Calculated properties

When As1 Mg3 Sb1 (P2/m) (m/n superlattice, m = 1, n = 1) is calculated with HSE06@PBE, the calculated band gap is 0.88 eV.
When a nanosheet of molybdenum ditelluride (double layer, interlayer rotation 180°, Te at the Mo top site) is calculated with PBEsol, the calculated band gap is 0.96 eV.
We ran HSE06@PBE on zinc blende aluminum arsenide (F-43m) and found that its calculated band gap is 2.10 eV. Experiment gives it a band gap of 2.16 eV.
When indium aluminum gallium nitride (In2AlGaN4) (I-4) (m/n superlattice, m = 1, n = 1) is calculated with HSE06@PBE, the calculated band gap is 1.88 eV.
We ran HSE06@PBE on 2H-tungsten diselenide (P63/mmc) and found that its calculated band gap is 1.26 eV. When it is measured, the band gap is 1.2 eV (layer-type).
When cubic barium fluoride is calculated with GW (G₀W₀@PBE), the calculated band gap is 9.45 eV. As measured, BaF2 (Fm-3m) has a band gap of 10.5 eV.
When Nb2 S3 Te1 (P3m1) is calculated with LDA, the calculated band gap is 0.00 eV.
When Ag1 Al1 S1 Se1 (I212121) (m/n superlattice, m = 1, n = 1) is calculated with PBEsol+D3, the calculated band gap is 1.46 eV.
When a nanosheet of indium monosulfide is calculated with revPBE, the calculated band gap is 1.93 eV.
We ran WC on tantalum niobium nitride (TaNbN2) (P-6m2) and found that its calculated band gap is 0.00 eV.
We ran rev-vdW-DF2 on a nanosheet of cobalt(II) chloride (bilayer, one layer rotated by 180°, Cl over deeper-lying Cl) (remark: doubtful: the gap is so narrow that the bands may be crossed or inverted) and found that its calculated band gap is 0.09 eV.
When lithium scandium sulfide (LiScS2) (P-6m2) is calculated with LDA, the calculated band gap is 0.88 eV.
When a nanosheet of S1 Se1 Si1 (bilayer, parallel stacking, Se over Se) is calculated with LDA, the calculated band gap is 0.36 eV.
We ran HSE06 on Cd4 S1 Se1 Te2 (Pm) and found that its calculated band gap is 0.91 eV.
We ran HSE06 on a sheet of WSSe and found that its calculated band gap is 2.33 eV.
When cesium sodium telluride (CsNaTe) (P4/nmm) is calculated with rSCAN, the calculated band gap is 2.50 eV.
We ran LDA (VWN) on Nb1 S2 Se2 W1 (P-6m2) (m/n superlattice, m = 2, n = 2) and found that its calculated band gap is 0.00 eV.
We ran PBE0@PBE on S3 Te1 Zr2 (C2) and found that its calculated band gap is 2.91 eV.
When intermetallic Co2Ni2CuPd (P3m1) (m/n superlattice, m = 1, n = 1) is calculated with PBE, the calculated band gap is 0.00 eV.
We ran HSE06@PBE on silver gallium aluminum sulfide (Ag2GaAlS4) (I-4) and found that its calculated band gap is 2.64 eV.
We ran r2SCAN on a nanosheet of In1 Sb1 Te3 (bilayer, one layer rotated by 180°, Te over deeper-lying Te) (remark: doubtful: so small a gap may close between the k-points) and found that its calculated band gap is 0.08 eV.
When wurtzite indium(III) antimonide (P63mc) is calculated with r2SCAN, the calculated band gap is 0.22 eV. In experiments on InSb (ZnS type, F-43m), the band gap is 0.17 eV (298 K).
When aluminum gallium nitride (AlGaN2) (Pmm2) (m/n superlattice, m = 3, n = 3) is calculated with PBE, the calculated band gap is 2.39 eV.
When TiVSiGe (Pmmm) (2 + 2 superlattice) is calculated with r2SCAN, the calculated band gap is 0.00 eV.
We ran PBEsol on AlInGa2Sb4 (Pm) (3 + 3 superlattice) and found that its calculated band gap is 0.00 eV.
We ran r2SCAN on thorium nitride bromide (P4/nmm) and found that its calculated band gap is 3.01 eV.
We ran PBE+D3 on a nanosheet of As1 Sb1 Se2 Te1 (bilayer, parallel stacking, Se over Se) and found that its calculated band gap is 0.46 eV.
We ran HSE06 on ideal β-cristobalite silicon dioxide and found that its calculated band gap is 7.21 eV. As measured, SiO2 (amorphous, fused silica) has a band gap of 8.9 eV.
We ran HSE06@PBE on calcite-type gallium borate and found that its calculated band gap is 6.04 eV.
We ran GLLB-SC on anatase-type SnO2 (I41/amd) and found that its calculated band gap is 3.86 eV. As measured, SnO2 (P42/mnm) has a band gap of 3.5 eV (n-type electrode).
When Li1 S1 Sc1 Se1 (P3m1) (m/n superlattice, m = 4, n = 4) is calculated with TPSS, the calculated band gap is 0.88 eV.
When a sheet of GeSb2S4 (two layers, turned 180°, S over Ge) is calculated with rev-vdW-DF2, the calculated band gap is 0.00 eV.